## inverse spinel SnMg2O4 [Imma]
PBEsol results
lowest optical phonon at the zone centre (negative if imaginary): 116.3 cm⁻¹
mean lattice thermal conductivity at 300 K: 22.12 W/(m K)
mean lattice thermal conductivity at 300 K with a single isotope of each element: 22.96 W/(m K)

## AlNi [P6/mmm]
EAM (force field) results
volume: 16.3 Å³ per atom
measured: AlNi (Pm-3m): volume 11.96 Å³/atom (diffraction)

## Al4Zn3Sr2Si [P-4m2]
LDA results
density of states within about 0.2 eV of the Fermi level: 0.304 states/eV per atom

## In2GaZnAu4Ba2 [C222], ε_biax = +2% in the (001) plane, all other strains zero
HSE12s results
density of states within about 0.2 eV of the Fermi level: 0.503 states/eV per atom
energy relative to the unstrained cell: 7.096 meV/atom
mean in-plane stress, positive in tension: 2.078 GPa

## cubic antiperovskite Na3SeH
PET-OMAD-S (machine-learned potential) results
volume: 18.2 Å³ per atom

## Ta2Ge3 [I4/mmm]
PBEsol results
density of states within about 0.2 eV of the Fermi level: 0.444 states/eV per atom
Drude plasma energy (mean over directions): 4.464 eV
Drude plasma energy (in the basal plane): 3.713 eV
Drude plasma energy (along c): 5.676 eV
resistivity times mean free path, ρλ (mean over directions): 14.64 10⁻¹⁶ Ω m²
resistivity times mean free path, ρλ (in the basal plane): 19.45 10⁻¹⁶ Ω m²

## NbTiSe4 [P2/m]
optB88-vdW results
volume: 22.6 Å³ per atom

## MoTi [Pm-3m]
r2SCAN results
volume: 15.7 Å³ per atom

## HfSiO4 [P6_3mc]
optPBE-vdW results
energy of formation: -3.19 eV per atom
measured: HfSiO4 (I41/amd): formation enthalpy -2050 kJ/mol (powder, 298 K, drop solution calorimetry)

## Au4Ti [I4/m]
BEEF-vdW results
volume: 17.8 Å³ per atom

## MgZn3Te4 [P-4m2]
PBEsol results
lowest optical phonon at the zone centre (negative if imaginary): 40.38 cm⁻¹
mean electronic relative permittivity: 8.050
long-wavelength refractive index (mean over directions): 2.837

## Al4GaN2Sb3 [I-4m2]
HSE06 results
volume: 19.4 Å³ per atom

## V2ScN [Cmmm]
PBEsol+DMFT results
largest lasting moment of a d shell in the paramagnet: 0.295 μB
largest instantaneous moment of a d shell: 1.862 μB
mass enhancement of the quasiparticles: 1.300

## SnZnMn [P4/nmm], cell parameters taken from MnZnGe
optB88-vdW results
net moment: 0.71 μB per atom

## Cu5Ge [R32]
r2SCAN-L results
density of states within about 0.2 eV of the Fermi level: 0.287 states/eV per atom

## Pb5SSe3Te [R3m]
PET-OMAD-S (machine-learned potential) results
bulk modulus: 47 GPa

## NiRu2W [P4/mmm], +1% strain applied along the [001] axis
MACE-MPA-0 (machine-learned potential) results
volume: 13.6 Å³ per atom

## Sr2CaO3 [P-3m1], +1% biaxial strain in the (0001) plane
rSCAN results
volume: 16.2 Å³ per atom

## Ga4Zr3HfSb4 [I4mm]
r2SCAN-L results
density of states within about 0.4 eV of the Fermi level: 0.654 states/eV per atom

## Ca4RbKCs2Sb4 [I4mm], -1.5% strain applied along the [100] axis
PBEsol results
volume: 40.1 Å³ per atom

## W2MnRu [Fm-3m]
revTPSS results
volume: 14.0 Å³ per atom

## AgTi3 [P4/mmm]
r2SCAN results
remark: without LO-TO splitting
top optical phonon: 271 cm⁻¹

## Mg2Cd3ZnS6 [C222]
GLLB-SC results
hole mass (harmonic mean over directions): 0.567 m_e

## Mg2BaP2 [I4/mmm]
r2SCAN results
lattice constant a: 4.232 Å
lattice constant c: 13.42 Å
density: 3.425 g/cm³
mean distance to the nearest neighbour: 2.768 Å
shortest distance from Mg to another atom: 2.576 Å